[r2SCAN+rVV10] Ca₂AsI [R3̄m]: calculated minimum vertical gap between the valence and conduction bands = 2.11 eV, calculated band-gap energy (incl. SOC) = 1.70 eV
[r2SCAN+rVV10] MgCdSe2 [R3m]: calculated minimum vertical gap between the valence and conduction bands = 1.85 eV
[r2SCAN+U] Rb₂MnF₅ [P4/mmm]: calculated minimum vertical gap between the valence and conduction bands = 2.29 eV
[DFT-r2SCAN] LiH₃As₂O₇ [C2/m]: calculated minimum vertical gap between the valence and conduction bands = 4.50 eV
[r2SCAN+U] La₃CoO₆ [Cmc2₁]: calculated minimum vertical gap between the valence and conduction bands = 1.98 eV
[r2SCAN+rVV10] Bi4SiTe7 [P-3m1]: calculated minimum vertical gap between the valence and conduction bands = 0.75 eV, calculated band-gap energy (incl. SOC) = 0.00 eV
[DFT-r2SCAN] SrSbF₇ [P1̄]: calculated minimum vertical gap between the valence and conduction bands = 4.87 eV, calculated band-gap energy (incl. SOC) = 4.88 eV
[DFT-r2SCAN] Y₂O₂Te [I4/mmm]: calculated minimum vertical gap between the valence and conduction bands = 2.77 eV, calculated band-gap energy (incl. SOC) = 1.42 eV
[DFT-r2SCAN] wurtzite-derived CdGeN₂: calculated minimum vertical gap between the valence and conduction bands = 1.46 eV
[DFT-r2SCAN] ordered CaSe₀.₂₅S₀.₇₅ [P4/mmm]: calculated minimum vertical gap between the valence and conduction bands = 2.67 eV
[r2SCAN+rVV10] Tl₂C₂O₄ [P2₁/c]: calculated minimum vertical gap between the valence and conduction bands = 3.11 eV, calculated band-gap energy (incl. SOC) = 2.92 eV
[r2SCAN+U] BaMn(CO₃)₂ [R3̄]: calculated minimum vertical gap between the valence and conduction bands = 4.12 eV
[r2SCAN+rVV10] MgBeTe₂ [Pmn2₁]: calculated minimum vertical gap between the valence and conduction bands = 2.34 eV, calculated band-gap energy (incl. SOC) = 2.13 eV
[DFT-r2SCAN] CuGa5S8 [P-42m]: calculated minimum vertical gap between the valence and conduction bands = 1.54 eV
[DFT-r2SCAN] Ca₂Cu₂O₅ [Pna2₁]: calculated minimum vertical gap between the valence and conduction bands = 1.35 eV
[DFT-r2SCAN] Ca₂CuCoN₂ [Pmmm]: calculated minimum vertical gap between the valence and conduction bands = 0.58 eV
[DFT-r2SCAN] Sr4Zr4O11 [Pm]: calculated minimum vertical gap between the valence and conduction bands = 0.32 eV
[DFT-r2SCAN] Ga2Al2As2O9 [Pbam]: calculated minimum vertical gap between the valence and conduction bands = 4.19 eV
[r2SCAN+rVV10] spinel Y₂CdSe₄: calculated minimum vertical gap between the valence and conduction bands = 1.05 eV
[DFT-r2SCAN] Ba2LaTaO6 [R-3]: calculated minimum vertical gap between the valence and conduction bands = 4.29 eV, calculated band-gap energy (incl. SOC) = 4.17 eV
[DFT-r2SCAN] Sr₂SmCu₂NbO₈ [I4/mcm] (remark: 4f levels left out): calculated minimum vertical gap between the valence and conduction bands = 0.97 eV
[DFT-r2SCAN] low-cristobalite GaPO₄: calculated minimum vertical gap between the valence and conduction bands = 5.36 eV; vs expt.: GaPO4 (P3121): band gap 7.1 eV
[DFT-r2SCAN] CuUO₄ [P2₁/c]: calculated minimum vertical gap between the valence and conduction bands = 1.22 eV, calculated band-gap energy (incl. SOC) = 1.10 eV
[DFT-r2SCAN] wurtzite BeS [P6₃mc]: calculated minimum vertical gap between the valence and conduction bands = 5.64 eV
[DFT-r2SCAN] Na4SnS4 [P-421c]: calculated minimum vertical gap between the valence and conduction bands = 2.64 eV, calculated band-gap energy (incl. SOC) = 2.64 eV; vs expt.: Na4SnS4 (tetragonal, second modification): band gap 3.25 eV
[DFT-r2SCAN] MgZr₂O₅ [Cmcm]: calculated minimum vertical gap between the valence and conduction bands = 5.02 eV
[DFT-r2SCAN] PbLa₃VO₈ [Cmcm]: calculated minimum vertical gap between the valence and conduction bands = 3.09 eV, calculated band-gap energy (incl. SOC) = 2.99 eV
[DFT-r2SCAN] sodalite-type Cd₄Al₆O₁₂S: calculated minimum vertical gap between the valence and conduction bands = 3.42 eV
[DFT-r2SCAN] Cd₂ZnO₃ [Imm2]: calculated minimum vertical gap between the valence and conduction bands = 0.23 eV
[DFT-r2SCAN] BaAuSF [Cmme]: calculated minimum vertical gap between the valence and conduction bands = 1.94 eV, calculated band-gap energy (incl. SOC) = 1.74 eV
[DFT-r2SCAN] LiAgV2O4F4 [P2/c]: calculated minimum vertical gap between the valence and conduction bands = 2.00 eV
[DFT-r2SCAN] Ga₂HfF₆ [P4₂/mnm]: calculated minimum vertical gap between the valence and conduction bands = 4.44 eV, calculated band-gap energy (incl. SOC) = 4.07 eV